Computed values

CoNi₂TeO₆ in R3, +3% biaxial strain in (0001), no Poisson relaxation
functional: DFT-PBE
net spin moment: 0.30 μB per atom

iron(II) bromide, 2D slab
functional: DFT-PBE
net spin moment: 1.33 μB per atom

tetrairon nitride in Pm-3m, -0.5% strain applied along the [001] axis
functional: DFT-PBE
net spin moment: 2.03 μB per atom
experiment: unstrained Fe4N (γ′, antiperovskite, Pm-3m): saturation moment per atom 1.77 μB (0 K)

FeCoB₂ in P2₁/m, +1.5% strain applied along the [010] axis
functional: DFT-PBE
net spin moment: 0.26 μB per atom

CoFe2VO6 in P-1
functional: PBE+U
net spin moment: 0.00 μB per atom

MnRu₆Al in P4/mmm
functional: DFT-PBE
net spin moment: 0.09 μB per atom

manganese(II) chloride in P-3m1
functional: rev-vdW-DF2
remark: not the ground state
net spin moment: 1.67 μB per atom

Fe₂CoPd in P4mm, at the lattice parameters of Fe₂CoNi
functional: revTPSS
net spin moment: 1.89 μB per atom

MgLa₂MoO₆ in R-3
functional: DFT-r2SCAN
net spin moment: 0.20 μB per atom

ZrCrN₂ in P-3m1
functional: HSEsol
remark: not the ground state
net spin moment: 0.65 μB per atom

AuMn₂CoO₄ in Pmmm
functional: LDA (VWN)
net spin moment: 1.14 μB per atom

ZnMnSeS in P3m1, +1.6% (0001) biaxial strain
functional: PBE+U
net spin moment: 1.25 μB per atom

Tl₃CeF₆ in Fm-3m, at 1.5 gigapascals
functional: DFT-PBEsol
net spin moment: 0.08 μB per atom

ilmenite-type manganese metastannate in R-3
functional: r²SCAN0
net spin moment: 0.00 μB per atom

FeCoO3 in R-3
functional: DFT-PBEsol
net spin moment: 0.69 μB per atom

Fe3Se4 in C2/m
functional: DFT-r2SCAN
net spin moment: 0.62 μB per atom
experiment: saturation moment per atom 0.1286 μB (powder, experimental value quoted from Lambert-Andron 1969)

K2NiS2O6 in R-3m
functional: DFT-r2SCAN
net spin moment: 0.00 μB per atom

MnCoPtNi in Pmm2, +0.5% (100) biaxial strain
functional: DFT-PBEsol
net spin moment: 1.50 μB per atom

Nb₇Fe₆ μ phase
functional: WC
net spin moment: 0.44 μB per atom

Co₃Ir in Pmm2, +3% biaxial strain in (001), no Poisson relaxation
functional: DFT-PBEsol
net spin moment: 1.36 μB per atom

Mn₄Ga₃Al in Pmmm
functional: rSCAN
net spin moment: 1.33 μB per atom

YCo5 in P6/mmm
functional: WC
net spin moment: 1.16 μB per atom
experiment: saturation moment per atom 1.37 μB (CaCu5 type, 1.4 K)

VTaO4 in I-4m2, spins alternating (001) planes
functional: DFT-PBEsol
net spin moment: 0.00 μB per atom

Ba₃HgCrO₆ in C2/c
functional: PBE+U
net spin moment: 0.18 μB per atom